Computed values

| compound | space group | case | method | remark | result | observed |
|---|---|---|---|---|---|---|
| CaPdPtGe2 | I-4m2, tetragonal | - | DFT-r2SCAN | - | formation energy from the elements -0.8 eV/atom | - |
| Co5NiSe8 | I-4m2, tetragonal | neutral Co vacancy (V_Co) (4-fold site), 28-atom cell | DFT-r2SCAN | - | density of states N(E) averaged over approximately EF ± 0.4 eV 0.588 states/eV per atom | - |
| Zr3ZnIn2 | P4/mmm | - | DFT (LDA) | - | density of states N(E) averaged over approximately EF ± 0.4 eV 0.728 states/eV per atom | - |
| Zr3V3C | Fd-3m, cubic | N dopant on a C site (N_C), 1 in 4 | DFT-PBEsol | - | substitution energy E_sub -2.5 eV | - |
| SiO2 | C2 | Sb substituting for Si (site 4 of 4), 5% Sb | DFT (LDA) | - | net magnetic moment of the simulation cell (spin only) 1 Bohr magnetons; maximum local spin moment 0.371 Bohr magnetons | - |
| Ru2CoNi | P-6m2 | (11-20) surface, 3.9 Å film | PBEsol+SOC | - | net magnetization 0.7 Bohr magnetons per atom | - |
| ordered Ta0.6Nb0.4W(110) surface | P2/m, monoclinic | 7.1 Å film | DFT-PBEsol | - | specific surface energy 3.5 J/m2 | - |
| HfMoCN | P31m, trigonal | W dopant on a Mo site (W_Mo) (3-fold site), 1 in 9 | DFT-r2SCAN | - | density of states N(E) averaged over approximately EF ± 0.4 eV 0.403 states/eV per atom | - |
| CaIrGa4 | Pmma | - | DFT-HSE06 | doubtful: it includes the strain energy of another functional's geometry | formation energy from the elements -0.6 eV/atom | - |
| HCuOF | P21/c, monoclinic | neutral F vacancy (V_F), 32-atom cell | DFT-PBEsol | - | net magnetic moment of the simulation cell (spin only) 1 Bohr magnetons; maximum local spin moment 0.594 Bohr magnetons | - |
| HfTi3VN5 | Cm, monoclinic | neutral vanadium antisite on the Ti site (site 3 of 3), 30-atom cell | r2SCAN+D3(BJ) | - | density of states N(E) averaged over approximately EF ± 0.4 eV 0.398 states/eV per atom | - |
| Sr3NBi(11-20) surface | P63/mmc, hexagonal | 10.9 Å film | DFT-HSE06 | - | theoretical bandgap 0.0 eV | Sr3NBi (Pm-3m): optical gap 0.89 eV (at an unstated temperature, by diffuse reflectance, on a powder) |
| Cs2GeBr3Cl2I | Cm, monoclinic | - | AM05 | doubtful: it includes the strain energy of another functional's geometry | alloy formation enthalpy from the I4mm parent compounds Cs2GeCl5I and Cs2GeBr5I 2.357 meV per atom | - |
| Ti2Ni2CuAl5(100) surface | P4/mbm, tetragonal | 8.7 Å film | DFT-HSE06 | doubtful: it includes the strain energy of another functional's geometry | specific surface energy 2.0 J/m2 | - |
| BaBi2Al2O7 | R32, rhombohedral | - | DFT-r2SCAN | - | formation energy from the elements -2.4 eV/atom | - |
| ordered Ga0.5Al0.5As0.5Sb0.5 | R3m, rhombohedral | - | DFT-HSE06 | - | theoretical bandgap 0.5 eV | - |
| NiCu4Al2 | R3m, rhombohedral | - | DFT-PBEsol | without LO-TO splitting | highest Γ-point phonon frequency 349 cm-1 | - |
| Nb2Mn3Pt | R-3m | neutral Mn-on-Pt antisite, 24-atom cell | DFT-PBEsol | doubtful | net magnetic moment of the simulation cell (spin only) 1.581 Bohr magnetons | - |
| ZrRh2Cu | P4/mmm, tetragonal | Pt dopant on a Cu site (Pt_Cu), 1 in 8 | optPBE-vdW | doubtful | density of states N(E) averaged over approximately EF ± 0.4 eV 0.813 states/eV per atom | - |
| Nb3Au2 | I4/mmm | - | BLYP | - | density of states N(E) averaged over approximately EF ± 0.4 eV 0.679 states/eV per atom | - |
| LaPtGa2Al | Imm2 | (100) surface, 17.0 Å film | rev-vdW-DF2 | doubtful: it includes the strain energy of another functional's geometry | specific surface energy 1.4 J/m2 | - |
| Mg8LaZn4 | C2/m, monoclinic | Al dopant on a Mg site (Al_Mg) (12-fold site), 1 in 16 | vdW-DF | doubtful: it includes the strain energy of another functional's geometry | substitution energy E_sub -0.1 eV | - |
| TlInF3 | C2/m, monoclinic | - | r2SCAN+SOC | - | theoretical direct band gap 2.945 eV | - |
| Mg4PtSi2 | R-3m, rhombohedral | - | PET-MAD-S 1.6 (machine-learned potential) | - | incompressibility 65 GPa | - |